{"formula": "FeCoNi2B4", "sg": "Pmm2", "case": "Pmm2 order with 20% unlike pairs", "xc": "DFT (PBE)", "density of states within about 0.4 eV of the Fermi level [states/eV per atom]": 0.473, "spin polarisation near the Fermi level [%]": -5.49, "largest spin moment on one atom [μB]": 1.227, "energy relative to the Pmm2 order with 60% unlike pairs [meV/atom]": 3.988}
{"formula": "Hf₂MoN₃", "sg": "P3̄m1", "xc": "PET-MAD-S 1.6 (machine-learned potential)", "volume [Å³ per atom]": 11.1}
{"formula": "TaVSe₅", "sg": "I4mm", "case": "external pressure of 0.5 GPa", "xc": "DFT (PBEsol)", "volume [Å³ per atom]": 35.8}
{"formula": "KFe₂S₆", "sg": "Fd3̄m", "xc": "MACE-MPA-0 (machine-learned potential)", "remark": "not the ground state", "volume [Å³ per atom]": 20.1}
{"formula": "ordered SnS₀.₅Se₁.₅", "case": "nanosheet", "xc": "r2SCAN meta-GGA", "calculated smallest direct gap [eV]": 1.230}
{"formula": "CuZr", "sg": "Pm3̄m", "case": "(111) biaxial strain, ε∥ = +2%, ε⊥ = 0", "xc": "EAM (force field)", "energy relative to the unstrained cell [meV/atom]": 11.50, "mean in-plane stress, positive in tension [GPa]": 5.258}
{"formula": "cobaltous chromate", "sg": "Cmcm", "xc": "PET-OMat-S (machine-learned potential)", "volume [Å³ per atom]": 12.4, "expt.": "volume = 11.92 Å³/atom (diffraction)"}
{"formula": "La2RuVO6", "sg": "P4/mmm", "case": "at 5 GPa", "xc": "DFT (PBE)", "remark": "doubtful", "magnetic moment [μB per atom]": 0.11}
{"formula": "B2 ruthenium monosilicide", "case": "[110] axis strained by -3%, remaining dimensions unchanged", "xc": "DFT (PBE)", "remark": "doubtful", "density of states within about 0.2 eV of the Fermi level [states/eV per atom]": 0.121}
{"formula": "Cd3CSe", "sg": "Pmmm", "xc": "DFT-LDA", "density of states within about 0.2 eV of the Fermi level [states/eV per atom]": 0.142}
{"formula": "GeSi7", "sg": "R3", "case": "-1% biaxial strain in the (0001) plane", "xc": "DFT (PBEsol)", "strain normal to the (0001) plane [%]": 0.578}
{"formula": "NaSn₂", "sg": "Fmmm", "xc": "PBE+D3(BJ)", "density of states within about 0.2 eV of the Fermi level [states/eV per atom]": 0.437, "mean Fermi velocity [10⁵ m/s]": 9.387, "energy relative to the I4/mmm structure [meV/atom]": 4.77}